DFT (PBEsol) gives Fe<sub>2</sub>Ni intermetallic [Fm-3m] a cell length a of 5.395 Å, a ρ of 7.208 g/cm^3 and a mean nearest-neighbour distance of 2.336 Å.

DFT (PBE) predicts that Pb4SnSeTe4 [Imm2] (+1.2% uniaxial strain along [001]) has a cell length a of 4.548 Å, a b-axis lattice constant of 6.473 Å, a unit-cell edge length c of 23.22 Å, a ρ of 7.467 g/cm^3, a mean nearest-neighbour distance of 3.141 Å and a shortest Sn nearest-neighbour distance of 3.134 Å.

DFT (PBE) gives Sm<sub>3</sub>CoPt<sub>2</sub>In<sub>3</sub> intermetallic [P-6] a cell length a of 7.617 Å and a unit-cell edge length c of 3.992 Å.

DFT (PBE) gives ZnO [P42/mnm] a cell length a of 5.623 Å, a unit-cell edge length c of 3.287 Å, a ρ of 5.201 g/cm^3, a mean nearest-neighbour distance of 1.971 Å, a shortest Zn nearest-neighbour distance of 1.971 Å and a largest Zn–ligand distance in the first coordination shell of 2.042 Å. Experiment gives ZnO (zincite, P63mc) a density of 5.68 g/cm³ (from specific gravity).

DFT (PBE) predicts that PbZnS2 [R-3m] (at 6 GPa) has a cell length a of 3.786 Å, a unit-cell edge length c of 19.16 Å, a ρ of 7.052 g/cm^3, a mean nearest-neighbour distance of 2.631 Å, a shortest Zn nearest-neighbour distance of 2.546 Å and a largest Zn–ligand distance in the first coordination shell of 2.546 Å.

DFT (PBE) gives Ta4Nb4As3P5 [Pm] a cell length a of 6.787 Å, a b-axis lattice constant of 3.387 Å, a unit-cell edge length c of 11.54 Å, a ρ of 9.235 g/cm^3, a mean nearest-neighbour distance of 2.550 Å and a lattice angle β of the conventional cell of 90.04 deg.

PBE+D3(BJ) predicts that the gold copper oxide AuCuO<sub>4</sub> [Amm2] has a cell length a of 4.506 Å, a unit-cell edge length c of 10.04 Å and a ρ of 7.961 g/cm^3.

DFT (PBEsol) predicts that body-centered cubic Tl has a cell length a of 3.851 Å, a ρ of 11.88 g/cm^3 and a mean nearest-neighbour distance of 3.335 Å. When it is measured, a = 3.88 Å (β, bcc) and the density is 11.54 g/cm³ (β).

r2SCAN meta-GGA predicts that the calcium copper phosphide CaCuP [P6<sub>3</sub>/mmc] (+1.5% uniaxial strain along [0001]) has a cell length a of 4.002 Å, a unit-cell edge length c of 8.010 Å, a ρ of 4.024 g/cm^3, a mean nearest-neighbour distance of 2.559 Å, a shortest Ca nearest-neighbour distance of 3.057 Å and a largest Ca–ligand distance in the first coordination shell of 3.057 Å. Experiment gives unstrained CaCuP (P63/mmc) a = 4.056, c = 7.805 Å (powder XRD).

DFT (PBE) gives the yttrium scandium indium nitride YSc<sub>2</sub>In<sub>2</sub>N<sub>5</sub> [Imm2] (-0.5% uniaxial strain along [100]) a cell length a of 3.292 Å, a b-axis lattice constant of 4.721 Å, a unit-cell edge length c of 16.45 Å, a ρ of 6.215 g/cm^3, a mean nearest-neighbour distance of 2.296 Å and a shortest In nearest-neighbour distance of 2.313 Å.

DFT (PBEsol) gives ThMn<sub>2</sub> intermetallic [P6<sub>3</sub>/mmc] (no spin) a cell length a of 5.213 Å, a unit-cell edge length c of 8.056 Å, a ρ of 11.98 g/cm^3 and a mean nearest-neighbour distance of 2.641 Å.

DFT (PBE) predicts that SnSiGe<sub>2</sub> [P3m1] has a cell length a of 4.176 Å, a unit-cell edge length c of 20.54 Å, a ρ of 4.690 g/cm^3 and a mean nearest-neighbour distance of 2.515 Å.

PBE+U gives the cesium iron chromium fluoride CsFeCrF<sub>6</sub> [Imma] a cell length a of 7.436 Å, a b-axis lattice constant of 7.536 Å and a unit-cell edge length c of 10.71 Å.

DFT (PBE) predicts that AgCrZrSe4 [P2/m] has a cell length a of 6.424 Å, a b-axis lattice constant of 3.764 Å, a unit-cell edge length c of 6.813 Å, a ρ of 5.716 g/cm^3, a mean nearest-neighbour distance of 2.630 Å and a lattice angle β of the conventional cell of 91.13 deg.

r2SCAN meta-GGA gives the yttrium scandium aluminum nitride YScAlN<sub>3</sub> [C2/m] a cell length a of 10.64 Å, a b-axis lattice constant of 3.251 Å, a unit-cell edge length c of 8.867 Å, a ρ of 4.812 g/cm^3, a mean nearest-neighbour distance of 2.095 Å and a lattice angle β of the conventional cell of 114.1 deg.

DFT-LDA predicts that Al<sub>4</sub>P<sub>3</sub>As [Amm2] (-2.4% biaxial strain in the (001) plane) has a cell length a of 3.791 Å, a b-axis lattice constant of 7.582 Å, a unit-cell edge length c of 11.25 Å, a ρ of 2.833 g/cm^3, a mean nearest-neighbour distance of 2.349 Å and a shortest As nearest-neighbour distance of 2.394 Å.

PBE+U gives SbCrNbO6 [P321] a cell length a of 8.951 Å and a unit-cell edge length c of 4.827 Å.

r2SCAN meta-GGA predicts that Pb<sub>2</sub>SeTe [Pm] (+3% biaxial strain in the (010) plane) has a cell length a of 8.022 Å, a b-axis lattice constant of 4.408 Å, a unit-cell edge length c of 11.41 Å, a ρ of 7.668 g/cm^3, a mean nearest-neighbour distance of 3.042 Å and a shortest Se nearest-neighbour distance of 2.934 Å.

DFT (PBEsol) predicts that InBNP [P3m1] (at 8 GPa) has a cell length a of 3.273 Å, a unit-cell edge length c of 5.604 Å, a ρ of 5.448 g/cm^3, a mean nearest-neighbour distance of 1.791 Å, a shortest N nearest-neighbour distance of 1.522 Å and a largest N–ligand distance in the first coordination shell of 1.522 Å.

DFT (PBE) gives HoCoGe [Pnma] a cell length a of 6.874 Å, a b-axis lattice constant of 4.230 Å and a unit-cell edge length c of 7.136 Å. Measurements on it find a = 6.863, b = 4.208, c = 7.259 Å (polycrystal, 295 K, powder X-ray diffraction, on the paper's own axes).

DFT (PBEsol) gives Ga2NP [P3m1] a cell length a of 3.503 Å, a unit-cell edge length c of 5.841 Å, a ρ of 4.935 g/cm^3, a mean nearest-neighbour distance of 2.064 Å, a shortest P nearest-neighbour distance of 2.252 Å and a largest P–ligand distance in the first coordination shell of 2.355 Å.

DFT (PBE) gives the cesium platinum selenide CsPt<sub>2</sub>Se<sub>3</sub> [R-3m] (-0.5% biaxial strain in the (0001) plane) a cell length a of 7.511 Å, a unit-cell edge length c of 21.96 Å, a ρ of 7.057 g/cm^3, a mean nearest-neighbour distance of 2.674 Å, a shortest Pt nearest-neighbour distance of 2.474 Å and a largest Pt–ligand distance in the first coordination shell of 2.544 Å.

DFT (PBEsol) gives hcp Tc [P6<sub>3</sub>/mmc] (at 5 GPa) a cell length a of 2.709 Å, a unit-cell edge length c of 4.330 Å, a ρ of 11.81 g/cm^3, a mean nearest-neighbour distance of 2.671 Å, a shortest Tc nearest-neighbour distance of 2.671 Å and a largest Tc–ligand distance in the first coordination shell of 2.709 Å. As measured, Tc (P63/mmc) at ambient pressure has a density of 11.46 g/cm³ (293 K, macroscopic). As measured, Tc (hcp, P63/mmc) at ambient pressure has a = 2.735, c = 4.388 Å (99Tc isotope).

r2SCAN meta-GGA predicts that PbCd<sub>5</sub>S<sub>2</sub>Se<sub>4</sub> [Cm] has a cell length a of 18.84 Å, a b-axis lattice constant of 4.307 Å, a unit-cell edge length c of 8.752 Å, a ρ of 5.462 g/cm^3, a mean nearest-neighbour distance of 2.619 Å and a lattice angle β of the conventional cell of 100.3 deg.

DFT (PBEsol) predicts that In2GaAlS6 [P-6m2] (at 4 GPa) has a cell length a of 3.890 Å, a unit-cell edge length c of 15.09 Å, a ρ of 4.358 g/cm^3, a mean nearest-neighbour distance of 2.392 Å, a shortest S nearest-neighbour distance of 2.246 Å and a largest S–ligand distance in the first coordination shell of 2.620 Å.

DFT (PBE) predicts that VReIrPt intermetallic [Pmm2] (-4.5% biaxial strain in the (001) plane) has a cell length a of 2.602 Å, a b-axis lattice constant of 4.199 Å, a unit-cell edge length c of 4.981 Å, a ρ of 19.05 g/cm^3, a mean nearest-neighbour distance of 2.602 Å and a shortest Pt nearest-neighbour distance of 2.602 Å.

DFT (PBE) predicts that NiCu<sub>4</sub>Zn<sub>5</sub> intermetallic [P4/mmm] (+1.6% biaxial strain in the (001) plane) has a cell length a of 2.767 Å, a unit-cell edge length c of 16.91 Å, a ρ of 8.210 g/cm^3, a mean nearest-neighbour distance of 2.576 Å, a shortest Zn nearest-neighbour distance of 2.518 Å and a largest Zn–ligand distance in the first coordination shell of 2.767 Å.

DFT (PBEsol) gives Mn<sub>2</sub>Au intermetallic [Cmcm] a cell length a of 3.608 Å, a b-axis lattice constant of 11.74 Å, a ρ of 11.89 g/cm^3, a mean nearest-neighbour distance of 2.576 Å and a shortest Mn nearest-neighbour distance of 2.509 Å.

PBE+D3(BJ) predicts that WMoS<sub>2</sub>Te<sub>2</sub> [P3m1] has a cell length a of 3.319 Å, a unit-cell edge length c of 12.80 Å, a ρ of 8.146 g/cm^3, a mean nearest-neighbour distance of 2.519 Å, a shortest Te nearest-neighbour distance of 2.713 Å and a largest Te–ligand distance in the first coordination shell of 2.719 Å.

PBE+D3(BJ) gives the indium gallium selenide In<sub>2</sub>GaSe<sub>3</sub> [C2/m] a cell length a of 11.42 Å, a b-axis lattice constant of 4.014 Å, a unit-cell edge length c of 13.88 Å, a ρ of 5.974 g/cm^3, a mean nearest-neighbour distance of 2.595 Å and a lattice angle β of the conventional cell of 110.4 deg.

DFT (PBEsol) gives CaCu5-type LaNi<sub>5</sub> (+1.6% biaxial strain in the (0001) plane) a cell length a of 4.995 Å, a unit-cell edge length c of 3.874 Å, a ρ of 8.576 g/cm^3, a mean nearest-neighbour distance of 2.493 Å, a shortest Ni nearest-neighbour distance of 2.415 Å and a largest Ni–ligand distance in the first coordination shell of 2.498 Å. In experiments on unstrained LaNi5 (P6/mmm), a = 5.017, c = 3.987 Å (quoted from Buschow and van Mal) and the density is 8.3 g/cm³ (298 K, as-cast).

r2SCAN meta-GGA gives epsilon-FeSi [P213] a cell length a of 4.405 Å, a ρ of 6.524 g/cm^3, a mean nearest-neighbour distance of 2.257 Å, a shortest Si nearest-neighbour distance of 2.257 Å and a largest Si–ligand distance in the first coordination shell of 2.730 Å. In experiments on it, a = 4.483 Å (B20) and the density is 6.16 g/cm³ (X-ray).